struvite-type TlMgAsO₄·6H₂O
functional: HSE06
theoretical VBM–CBM gap: 6.04 eV

Hf6AlN in R-3
functional: r2SCAN
theoretical VBM–CBM gap: 0.00 eV

tetragonal AlGaBaS₄ in P4/nbm, no. 125
functional: r2SCAN+rVV10
theoretical VBM–CBM gap: 3.17 eV

orthorhombic ZnPtHf in Pnma, no. 62
functional: PBEsol
theoretical VBM–CBM gap: 0.00 eV

orthorhombic PdBa₃Sb₂ in Pnma, no. 62
functional: HSE06
theoretical VBM–CBM gap: 0.73 eV

monoclinic Zn₂TeS in Cm, no. 8
functional: an optimally tuned hybrid with spin-orbit coupling
theoretical VBM–CBM gap: 2.52 eV
measured: ZnS0.5Te0.5 (alloy): band gap = 2.36 eV

In3SbTe2 in Immm
functional: HSE06
theoretical VBM–CBM gap: 0.00 eV

tetragonal Hg₃Sr₅ in I4/mcm, no. 140
functional: HSE06
theoretical VBM–CBM gap: 0.00 eV

Sc6MgIr5 in Immm
functional: r2SCAN
theoretical VBM–CBM gap: 0.00 eV

orthorhombic AuGeTe in Pmn2₁, no. 31
functional: HSE06 with spin-orbit coupling
theoretical VBM–CBM gap: 0.00 eV

monoclinic Sc₃₁Sr₁₆SbO₆₄ in Cm, no. 8
functional: HSE06
theoretical VBM–CBM gap: 2.86 eV

orthorhombic Ta₂KS₄ in Imm2, no. 44, non-spin-polarized
functional: r2SCAN+rVV10
theoretical VBM–CBM gap: 0.00 eV

Y5ScN6 in C2/m
functional: DD-r2SCANH with spin-orbit coupling
theoretical VBM–CBM gap: 1.08 eV

triclinic Be₈ZrSi₇As₄P₁₂ in P1, no. 1
functional: HSE06
theoretical VBM–CBM gap: 1.73 eV

orthorhombic Zr₃Ca₅F₂₂ in P2₁2₁2, no. 18
functional: HSE06
theoretical VBM–CBM gap: 7.79 eV

monoclinic La₃Si₂O in C2/c, no. 15
functional: HSE06
theoretical VBM–CBM gap: 0.00 eV

triclinic MoW₁₂Sc₇O₄₈ in P1, no. 1
functional: r2SCAN
theoretical VBM–CBM gap: 1.72 eV

monoclinic Al₂TeSe₂ in Cc, no. 9
functional: HSE06
theoretical VBM–CBM gap: 1.88 eV

orthorhombic CuBiTe₂ in Pnma, no. 62
functional: HSE06
theoretical VBM–CBM gap: 0.73 eV

cubic AlZr₃ in Pm-3m, no. 221
functional: r2SCAN+rVV10
theoretical VBM–CBM gap: 0.00 eV
measured: band gap = 0 eV (a metal, no gap)

orthorhombic lithium thioindate in Pna2₁, no. 33
functional: DD-r2SCANH with spin-orbit coupling
theoretical VBM–CBM gap: 4.05 eV
measured: band gap = 3.57 eV (orthorhombic wurtzite-type (beta-NaFeO2 type), single crystal, 300 K, optical absorption edge)

Sc2GeO5 in C2/c
functional: HSE06
theoretical VBM–CBM gap: 6.11 eV

W10O29 in P2/m
functional: r2SCAN
theoretical VBM–CBM gap: 0.00 eV

orthorhombic KP₃O₈ in Pnma, no. 62
functional: HSE06
theoretical VBM–CBM gap: 7.12 eV